{"compound": "Al1 Ga1 O6 Y2", "space_group": "P2₁/c", "method": "SCAN0", "computed VBM–CBM gap [eV]": 8.11}
{"compound": "Ca1 Mg1 P2 Se6", "space_group": "R3", "system": "atomically thin sheet, 1 layer thick", "method": "vdW-DF-cx", "computed VBM–CBM gap [eV]": 2.42}
{"compound": "Ag2 I4 Te1 (100)", "space_group": "I4/m", "system": "film 16.0 angstroms in thickness", "method": "GGA-PBEsol", "computed VBM–CBM gap [eV]": 1.05}
{"compound": "In1 N2 Sc1", "space_group": "Pmc2₁", "method": "r²SCAN", "computed VBM–CBM gap [eV]": 2.10}
{"compound": "L12 PdCu₃ (311)", "space_group": "Pm-3m", "system": "film 5.5 angstroms in thickness", "method": "HSE", "computed VBM–CBM gap [eV]": 0.00, "measured": "bulk PdCu3 (Fm-3m): band gap 0 eV (a metal, no gap)"}
{"compound": "O4 Ti1 Zr1 (010)", "space_group": "P2/c", "system": "film 15.4 angstroms in thickness", "method": "PBEsol+U", "computed VBM–CBM gap [eV]": 3.36, "measured": "bulk O4 Ti1 Zr1 (alloy, Pbcn): band gap 3.65 eV (diffuse reflectance at room temperature)"}
{"compound": "Ba2Mg5Ag5", "space_group": "Pmmm", "method": "LAK", "computed VBM–CBM gap [eV]": 0.00}
{"compound": "Al2 Sc1 Si2", "space_group": "P-3m1", "method": "GGA-PBEsol", "computed VBM–CBM gap [eV]": 0.00}